cubic Nb₃Sb [Pm3̄n], ε_[001] = -1.6%, uniaxial
functional: PET-OMat-S (machine-learned potential)
volume per atom: 18.7 Å^3/atom
experiment: unstrained Nb3Sb (Pm-3n): volume 18.24 Å³/atom (diffraction)

α-quartz silica [P3₂21]
functional: MACE-MPA-0 (machine-learned potential)
stiffness matrix element C44: 52.40 GPa
Voigt-Reuss-Hill Poisson ratio ν_VRH: 0.070
longitudinal sound speed in the polycrystalline material: 6.076 km/s
polycrystalline transverse sound velocity: 4.131 km/s
Debye temperature from elastic constants: 565.0 K
experiment: C44 57.8 GPa (quartz, single crystal), Poisson's ratio 0.08 (quartz, isotropic mean value for mineral), longitudinal speed of sound 5900 m/s (quartz), transverse speed of sound 3850 m/s (quartz, single crystal, 0° Y-cut thickness shear, constant field), Debye temperature 574 K (low quartz, from elastic constants, from averaged shear and compressional velocities)

cubic Na₂KTlF₆ [Fm3̄m]
functional: PBE+U
hole effective mass (harmonic mean over directions): 1.872 m₀

Y6ScAlN8 [P2/m], +1.5% uniaxial strain along [100]
functional: PBEsol
total energy per atom referenced to zero strain: 2.314 meV atom⁻¹
longitudinal stress in uniaxial tension (+) or compression (−): 3.812 GPa

monoclinic Al₂GeSiO₇ [Cm]
functional: r2SCAN
computed band gap: 4.17 eV

rhombohedral Ga₇Sb₆As [R3m]
functional: PBE
formation enthalpy: -0.17 eV per atom

face-centered cubic palladium
functional: optB88-vdW
stiffness matrix element C44: 66.78 GPa
Voigt-Reuss-Hill Poisson ratio ν_VRH: 0.389
longitudinal sound speed in the polycrystalline material: 4.383 km/s
polycrystalline transverse sound velocity: 1.867 km/s
Debye temperature from elastic constants: 253.1 K
experiment: C44 71.6 GPa (fcc), Poisson's ratio 0.39 (polycrystal, 295 K), longitudinal speed of sound 4540 m/s (fcc, 293 K), transverse speed of sound 1932 m/s (polycrystal, 293 K), Debye temperature 275 K (fcc, 298 K, calorimetric)

hexagonal sodium scandium tetrafluoride [P6̄]
functional: PET-OMat-S (machine-learned potential)
volume per atom: 11.0 Å^3/atom
experiment: NaScF4 (P31): volume 12.50 Å³/atom (293 K, diffraction)

β-PtAl
functional: PBEsol
density of states within about 0.2 eV of the Fermi energy: 0.337 states/eV per atom
average band velocity magnitude at E_F: 9.354 10⁵ m/s
total energy with respect to the P213 structure: 112.3 meV atom⁻¹

orthorhombic Ge₂N₂O [Imm2]
functional: PBE+D3
hole effective mass (harmonic mean over directions): 1.430 m₀

Pd3Zn3Al2 [Pmm2], at 6 GPa
functional: PBE
electronic density of states at the Fermi level N(E_F): 0.285 states/eV per atom

trigonal Mn₃PtNi₂Sb₃ [P3m1]
functional: AM05
density of states within about 0.2 eV of the Fermi energy: 0.252 states/eV per atom
electron spin polarization in an energy window around E_F: 89.91 %
largest local spin magnetic moment μ_spin: 3.603 Bohr magnetons